Calculated properties

triclinic ordered NbMo0.5W0.5S3Se [No. 1] by PBEsol+DMFT → computed band gap E_g 0.00 eV
cubic Mo3 Nb1 (110) [No. 225], 4.5 Å thick by HSE12s → computed band gap E_g 0.00 eV
tetragonal Br2 Cl4 Rb2 Ti1 (100) [No. 139], 7.1 Å thick by HSE06 → computed band gap E_g 3.31 eV
triclinic Co1 F8 Mg1 Zn2 [No. 2] by LDA (remark: doubtful: the gap is so narrow that the bands may be crossed or inverted) → computed band gap E_g 0.03 eV
monoclinic Ba1 Cr1 Cu1 Te3 [No. 11] by r2SCAN+rVV10 → computed band gap E_g 0.00 eV
rhombohedral Cl6 Cs1 I1 [No. 166] by HSEsol → computed band gap E_g 3.05 eV
ScNi2Cu4 [I4/mmm], (101) surface, 3.7 Å film by HSE06 → computed band gap E_g 0.00 eV
tetragonal Ag3 Mg4 Rh1 [No. 123] by r2SCAN+rVV10 → computed band gap E_g 0.00 eV
tetragonal Al1 Cu1 Ga1 Li1 Se4 [No. 82] by WC → computed band gap E_g 0.85 eV
ScSeS [P21], (100) surface, 3.7 Å film by r2SCAN+D3(BJ)-ATM (remark: doubtful: the cell's symmetry or starting geometry may have kept it from a lower structure) → computed band gap E_g 0.00 eV
monoclinic ordered Cd0.6Zn0.4Se0.6Te0.2S0.2 [No. 8] by GGA-PBEsol → computed band gap E_g 0.33 eV
Pd8CuIn2, (100) film, about 13 Å thick (on the ordered crystal's own axes), with Ag for the outermost In by HSE03 → computed band gap E_g 0.00 eV
tetragonal Ru1 Ta8 (110) [No. 139], 6.9 Å thick by HSE06 → computed band gap E_g 0.00 eV
orthorhombic Mo1 Se4 V1 [No. 51] by rev-vdW-DF2 → computed band gap E_g 0.00 eV
monoclinic Cu2 Hg1 S1 Se1 Si1 Te2 [No. 8] by r2SCAN50 → computed band gap E_g 3.31 eV
Rh2Pt7 [P-31m], (10-10) surface, 12.4 Å film by GGA-PBEsol → computed band gap E_g 0.00 eV
orthorhombic Cd1 Hg6 S6 Se1 [No. 44] by GGA-PBEsol → computed band gap E_g 0.00 eV
post-perovskite MgGeO3 (110) [No. 63], 10.8 Å thick by HSE06 → computed band gap E_g 3.86 eV [experiment: bulk MgGeO3 (Pbca): optical gap = 5.68 eV (polycrystal, 295 K, diffuse reflectance)]
ordered Mg0.25Cd0.5Hg0.25Te, film with its surfaces parallel to the (11-20) planes, thickness ≈ 9 Å by HSEsol → computed band gap E_g 2.05 eV
monoclinic Ag4 Au5 Cu1 [No. 10] by HISS → computed band gap E_g 0.00 eV
monoclinic Ag1 O8 Pd4 (110) [No. 12], 10.4 Å thick by HSE06 → computed band gap E_g 0.00 eV
orthorhombic Mo1 Re1 S2 Te2 (110) [No. 44], 10.0 Å thick by GGA-PBEsol → computed band gap E_g 0.16 eV
cubic Nb4 Se8 Sn1 (001) [No. 216], 10.5 Å thick by HSE06 → computed band gap E_g 0.60 eV
VTe2H [R3m], sheet, 1 layer by HSE06+D3 → computed band gap E_g 1.51 eV